| Crystal | Symmetry | Case | Theory | Remark | Result | experiment |
|---|---|---|---|---|---|---|
| zinc(II) oxide | - | Au replacing Zn (Au(Zn)), charge -1, Au relaxed off the site, no free-carrier scattering, 1e20 defects/cm³, averaged over directions | HSE06 (partly with r2SCAN force constants) + T-matrix and Boltzmann transport | the same calculation in r2SCAN missed its lab check on dopants that give free carriers; the defect's scattering is probably a little low | relative decrease in lattice thermal conductivity κ_L at 300 K 52 %; 300 K thermal resistivity rise due to defects 20 m K/kW | - |
| 3C-silicon carbide | - | Er replacing Si (Er(Si)), charge -1, no free-carrier scattering, 1e20 defects/cm³ | PBEsol (partly with r2SCAN force constants) + T-matrix and Boltzmann transport | the same calculation in r2SCAN missed its lab check on dopants that give free carriers; from a small supercell, whose images affect the defect strongly | lattice thermal conductivity κ_L at 300 K in the mass-only approximation for defect scattering 171 W m-1 K-1 | - |
| zirconium trialuminide | Pm-3m, no. 221 | Zr-site vacancy (V(Zr)) | RPBE + dilute-defect thermodynamics | the same calculation in r2SCAN missed its lab check on diffusion in compounds | effective defect formation energy E_f,eff from the local Arrhenius slope of concentration at 300 °C, stoichiometric compound 0.59 eV; effective defect formation energy E_f,eff from the local Arrhenius slope of concentration at 300 °C, off-stoichiometric with 0.2 at.% excess Al 0.00 eV; effective defect formation energy E_f,eff from the local Arrhenius slope of concentration at 300 °C, off-stoichiometric with 0.2 at.% excess Zr 1.16 eV | - |
| gaseous GaMe(OAc) | - | name: (acetato)(methyl)gallium | ωB97X-D3(BJ) | - | Hirshfeld charge on Ga 0.38 e; Hirshfeld charge on the CH₃ ligand -0.13 e; Hirshfeld charge on the acetato ligand -0.25 e; unpaired spin population on gallium from Hirshfeld analysis 0.73; methyl Hirshfeld spin population 0.17; Hirshfeld spin population on the acetato ligand 0.10 | - |
| Sn-doped anatase TiO₂ (6 Sn replacing Ti per 8 f.u.) | - | one quasi-random cell, stress-free | LDA | the same calculation in r2SCAN+rVV10 missed its lab check; these methods wrongly put other TiO2 phases below rutile | E_rel (rutile reference) 161.6 meV per formula unit | - |
| reaction Rh(acac)(CO)2* + O* → Rh(CO)2* + CH3C(O)2CHC(CH3)O* on Rh(111) | - | acac: acetylacetonate | harmonic transition-state theory on RPBE//rev-vdW-DF2 | the saddle is only one stage's, and another may be higher; DFT didn't follow the whole path | 200 °C forward rate constant per site at unit coverages, log10(k/s⁻¹) -3.8; 300 °C forward rate constant per site at unit coverages, log10(k/s⁻¹) -0.8; 400 °C forward rate constant per site at unit coverages, log10(k/s⁻¹) 1.3; common logarithm of the rate constant of the back reaction in s⁻¹ per site, at 300 °C and unit coverages 9.3 | - |
| clean NiSi(010) surface (indexed in Pnma with b as the shortest axis) | - | Cl atom (bonded to Al) of intact adsorbed AlCl3, coverage 0.89 per nm² | RPBE ΔSCF on r2SCAN+rVV10 geometries | not checked against measurements; the thin slab distorts; the surface is metastable, as it has a lower form; a charge-transfer final state, so the main line may lie higher | Cl 2p3/2 XPS chemical shift referenced to Cl bonded to Al in the free AlCl₃ molecule after addition of the adsorbate-free surface's work function -2.85 eV | - |
| a-InGaZnO₄ (low density, 4.75 g/cc) | - | Ga atom (bonded to 4 O at 1.81 to 1.90 Å), defect-free, quenched sample 7 | HSE06 on r2SCAN geometries | such values missed their lab check; a learned potential made the glass | ⁷¹Ga quadrupolar coupling constant C_Q 27.7 MHz | - |
| gallia | C2/m, no. 12 | β-gallia-type structure, axes b < c < a, β = 104°, in tension along [010], other stresses relaxed | r²SCAN | not checked against measurements; in r2SCAN an instability sets in before the peak | engineering tensile strain at peak stress 17.5 % | - |
| gaseous Mn(CO)5⁻ | - | singlet, anion of: pentacarbonylmanganese | ωB97X-D3(BJ) | - | Hirshfeld charge on Mn -0.17 e; least positive Hirshfeld partial charge among the CO ligands -0.19 e; highest Hirshfeld charge on any carbonyl ligand -0.12 e | - |
| L21 Cu₂ZrIn | - | - | GGA-PBEsol | - | unit cell dimension a 6.343 Å | a = 6.37 Å (diffraction) |
| Cu₂O(100) with a bridging OH density of 5.6 nm⁻², as a model of the native oxide on Cu | - | reaction Ru(tmm)(CO)3 → Ru(tmm)(CO)2* + CO (Ru(tmm)(CO)3 = tricarbonyl(trimethylenemethane)ruthenium) at a full inhibitor layer of 3-hexyne (bound by hexyne + H* → C6H11*; 2.8 per nm²), 1.43 nm² cell, gas at 10 Pa | transition-state theory on HSE06-D3(BJ)//r2SCAN+rVV10 | not checked against measurements; a higher saddle may lie on the way; an unconfirmed saddle; the separated products may be too high; with estimated vibrations | log10 of the site-normalized net reaction rate in s⁻¹ at 150 °C, with competing channels neglected -30.4; log10 of the site-normalized net reaction rate in s⁻¹ at 250 °C, with competing channels neglected -24.6; log10 of the site-normalized net reaction rate in s⁻¹ at 350 °C, with competing channels neglected -20.7 | - |